We ran HSE06 on a (010)-oriented V₃C surface [Pnma, No. 62] (t_film = 13.1 Å) and found that its work function is 3.96 eV.

When a (110)-oriented CrKCs₂Br₆ surface [Fm3̄m, No. 225] (t_film = 15.7 Å) is calculated with r2SCAN+rVV10, the ionization potential is 6.08 eV.

We ran PBEsol on ZnMoNb₂ [P4/mmm, No. 123] (remark: without LO-TO splitting) and found that its top optical phonon is 254 cm⁻¹.

When a (010)-oriented TlThTe₂Br surface [P2₁/m, No. 11] (t_film = 6.7 Å) is calculated with r2SCAN, the mean distance to the nearest neighbour is 2.971 Å, the distance between the film's outermost nuclei is 8.752 Å and the shortest distance between two atoms is 2.746 Å.

We ran r2SCAN+D3(BJ) on the neutral As vacancy in ordered GaAs₀.₂₅Sb₀.₇₅ [P4̄m2, No. 115] (32-atom supercell) and found that its calculated gap between filled and empty levels is 0.000 eV.

When a neutral Zr-on-Pd antisite defect in PdZrSb [Pnma, No. 62] (24-atom supercell) is calculated with r2SCAN, the density of states within about 0.4 eV of the Fermi level is 0.538 states/eV per atom.

We ran PBEsol on the (001) surface of Y2ZrSb3 [I4/mmm] (9.0 Å film) and found that its work function is 3.58 eV.

We ran SCAN+rVV10 on rutile MoO₂ and found that its density of states within about 0.2 eV of the Fermi level is 0.304 states/eV per atom.

We ran r2SCAN on a neutral Ba-on-Sr antisite defect in ordered Ba₀.₅Sr₀.₂₅Ca₀.₂₅ [F4̄3m, No. 216] (32-atom supercell) and found that its density of states within about 0.4 eV of the Fermi level is 1.398 states/eV per atom.

We ran SOGGA on the neutral Ca vacancy in PtPdCaGe₂ [I4̄m2, No. 119] (25-atom supercell, referenced to the pure elements) (remark: doubtful: it includes the strain energy of another functional's geometry) and found that its defect formation energy is 3.52 eV.

When a two-dimensional (2D) nanosheet of PtSSe [P3̄m1, No. 164] (2L) is calculated with r2SCAN (remark: doubtful), the ionization potential is 6.23 eV.

When a neutral Ni-on-Pt antisite defect (next to 4 Fe, 4 Ni and 4 Pt) in Ni₃Pt₃Fe₂ [F222, No. 22] (32-atom supercell, referenced to the pure elements) is calculated with PET-OMat-S (machine-learned potential), the defect formation energy is 0.20 eV.

We ran r2SCAN on Au₂Zr [I4/mmm, No. 139] and found that its lattice constant a is 3.576 Å, its lattice constant c is 8.794 Å, its density is 14.33 g/cm³, its mean distance to the nearest neighbour is 2.911 Å and its shortest distance between two atoms is 2.908 Å. Experimentally, it has a = 3.53 Å (MoSi2 type).

We ran PBEsol on a (001)-oriented Mo₃VNb surface [Cmcm, No. 63] (t_film = 8.8 Å) and found that its surface energy is 2.90 J/m².

When a (100) film of Mn2AlSi (about 8 Å thick (on the ordered crystal's own axes), with In for the outermost Al) is calculated with HSE06, the density of states within about 0.2 eV of the Fermi level is 0.298 states/eV per atom, the spin polarisation near the Fermi level is -13.12 % and the largest spin moment on one atom is 3.623 μB.

When Nb₂YGdO₈ [I4̄m2, No. 119] is calculated with r2SCAN, the mean electron mass is 0.99 electron masses.

We ran r2SCAN+rVV10 on Sb at the Te position (site 1 of 3) in MoWSeTe₃ [Pmm2, No. 25] (substituted fraction x = 1/12) and found that its substitution energy is 1.30 eV.

When Sb at the Te position (site 3 of 4) in Zn₅Mg₃Se₄Te₄ [Pm, No. 6] (substituted fraction x = 1/8) is calculated with r2SCAN (remark: doubtful), the substitution energy is 1.91 eV.

When a neutral O vacancy (site 3 of 3) in Sc5CO5 [C2/m] (33-atom cell, from the pure elements) is calculated with r2SCAN+D3(BJ) (remark: doubtful: it includes the strain energy of another functional's geometry), the defect formation energy is 7.19 eV.

We ran HISS on Al at the C position in CuC₂N₃ [Cmcm, No. 63] (substituted fraction x = 1/12) and found that its calculated widest gap near the Fermi level is 1.881 eV, its net spin moment of the cell is 1 μB and its largest spin moment on one atom is 0.365 μB.

We ran r2SCAN+D3(BJ)-ATM on Ti₄Hf₃C₂N₅ [R3m, No. 160] and found that its density of states within about 0.4 eV of the Fermi level is 0.324 states/eV per atom.

We ran r2SCAN+SOC on La2Pd3AgP4 [P-4m2] and found that its density of states within about 0.4 eV of the Fermi level is 0.314 states/eV per atom.

We ran r2SCAN on neutral interstitial Hf in ordered Sc₇Hf₀.₅Ti₀.₅ [Amm2, No. 38] (32-atom supercell, referenced to the pure elements) and found that its defect formation energy is 1.74 eV.

We ran rVV10 on Mo₂SSeTe₂ [Cm, No. 8] and found that its lowest optical phonon at the zone centre (negative if imaginary) is 85.71 cm⁻¹.

When the (100) surface of BaMgBiF [P4/nmm] (11.6 Å film) is calculated with HISS+SOC, the calculated band gap is 1.02 eV. Experiment gives bulk BaMgBiF (LaOAgS-type (1111) tetragonal, P4/nmm) a band gap of 0.9 eV (powder, diffuse reflectance).

When K at the Ba position in TaHfBa₂O₆ [Fm3̄m, No. 225] (substituted fraction x = 1/8) is calculated with HSE06, the substitution energy is 0.34 eV.

We ran PBEsol on BaHCl2 [P2/m] and found that its shear modulus (Hill average) is 12.64 GPa, its Young's modulus (Hill average) is 33.73 GPa, its highest zone-centre vibration of the computed cell is 4123 cm⁻¹, its Poisson's ratio (Hill average) is 0.334, its longitudinal speed of sound in a polycrystal is 3.732 km/s and its transverse speed of sound in a polycrystal is 1.863 km/s.

When a two-dimensional (2D) nanosheet of SnHf₄S₁₀ [C2/m, No. 12] (2L) is calculated with rev-vdW-DF2, the calculated smallest direct gap is 1.286 eV.

When the neutral Ga vacancy (site 1 of 5) in Al₃Ga₅P₅As₃ [P1, No. 1] (32-atom supercell, referenced to the pure elements) is calculated with HSE06 (remark: doubtful: it includes the strain energy of another functional's geometry), the defect formation energy is 3.44 eV.

When W₄Nb₃ [R3̄m, No. 166] is calculated with PBEsol, the calculated band gap is 0.00 eV.

We ran HSE06 on Be substituting for Ge in A15 V3Ge [Pm-3n] (1 in 8) and found that its substitution energy is 2.19 eV.

We ran r2SCAN on Ba3SrAu4 [Im-3m] and found that its lattice constant a is 7.889 Å.